Simulation summary

DFT (PBE) gives WMoPt2 (space group Pm) (+4.5% strain applied along the [001] axis) a computed energy gap of 0.00 eV. WC gives 4H-silicon carbide (initialized in the P63mc phase) a computed energy gap of 2.14 eV. Experimentally, it has a band gap of 3.2 eV (4H, scanning tunnelling spectroscopy). DFT (PBEsol) gives Cd3In2GeO8 (space group Cm) (-0.5% (001) biaxial strain) a strain energy Es of 0.313 meV atom⁻¹ and a ⟨σ∥⟩ (tension positive) of -0.718 GPa. SCAN gives rock-salt ScN (space group Fm-3m) (+4.5% biaxial strain in the (001) plane) a strain energy Es of 53.14 meV atom⁻¹ and a ⟨σ∥⟩ (tension positive) of 15.82 GPa. rev-vdW-DF2 gives TiMo4Te6Se4 (space group P3m1) an average volume per atom of 23.4 Å³ per atom. DFT (PBE) predicts that Cd2Zn5STe6 (space group R3m) has a formation energy from the elements of -0.45 eV atom⁻¹. DFT-LDA predicts that 6H-zinc sulfide (initial structure: P63mc, variant 2) has a computed energy gap of 2.40 eV. Measurements on it find a band gap of 3.84 eV (6H). DFT (PBE) gives RuPt4 (space group I4/mmm) ((001)-plane biaxial strain: +1.5%, cell clamped out of plane) a ⟨σ∥⟩ (tension positive) of 7.890 GPa. PBE+U predicts that Mn3ZnCr8O16 (space group C222) has a unit cell dimension a of 8.525 Å, a b-axis length of 8.579 Å and a c-axis length of 8.585 Å. DFT (PBEsol) gives Ag2Al2SeS3 (space group C2) a direction-averaged hole mass mh (harmonic mean) of 0.550 mₑ. MACE-MPA-0 (machine-learned potential) gives MgZnGe2O6 (space group R3) (remark: without LO-TO splitting) a highest Γ-point phonon frequency of 651 cm⁻¹. r2SCAN meta-GGA gives indium nitride (InN) (-4.5% (10-10) biaxial strain) (remark: doubtful: the gap is so narrow that the bands may be crossed or inverted) a computed energy gap of 0.08 eV. When unstrained InN (P63mc) is measured, the band gap is 0.7 eV (photoluminescence). DFT (PBEsol) gives W2MoSi6 (space group C222) (-3% biaxial strain in the (010) plane, other dimensions held) (remark: without LO-TO splitting) a highest Γ-point phonon frequency of 475 cm⁻¹. DFT (PBEsol) predicts that SnSiO4 (space group Cmmm) (-1.6% strain applied along the [100] axis) has a strain energy Es of 3.566 meV atom⁻¹ and a uniaxial stress (+ tensile, − compressive) of -6.727 GPa. DFT (PBEsol) gives WCo5 (space group Pmmm) a theoretical density of 11.89 g/cm^3, an average nearest-neighbor distance of 2.427 Å, a unit cell dimension a of 2.555 Å, a b-axis length of 3.468 Å, a c-axis length of 7.544 Å and an average Co-site bond length (8 nearest neighbors) of 2.471 Å. HSE06@PBE predicts that AlBN2 (space group P3m1) (-3% (0001) biaxial strain) has a computed Eg^dir of 5.497 eV. PET-OMat-S (machine-learned potential) gives La2AuCoSb4 (space group P-4m2) (-1.5% (001) biaxial strain) an average volume per atom of 25.4 Å³ per atom. RPBE predicts that PbZnSe2 (space group R-3m) (remark: doubtful) has a mean density of states in a window of roughly ±0.2 eV centred on EF of 0.029 states/eV per atom. PBE+D3 gives Al4P3As (space group Cm) (+2.4% (001) biaxial strain) a computed energy gap of 1.32 eV. DFT-LDA gives CoGa2Te4 (space group P-42m) a maximum local spin moment of 1.692 μB. r2SCAN+rVV10 gives a freestanding sheet of Pb2SSe (remark: doubtful) a me* of 0.16 mₑ. DFT-LDA predicts that CdSiSbCl (space group P3m1) has a computed energy gap of 0.00 eV. DFT-LDA predicts that Sn2SSe (space group Pmn21) (pressure: 2 GPa) (remark: without LO-TO splitting) has a highest Γ-point phonon frequency of 252 cm⁻¹. DFT (PBE) gives CoVFeSi2 (space group Pbcm) an average volume per atom of 11.8 Å³ per atom.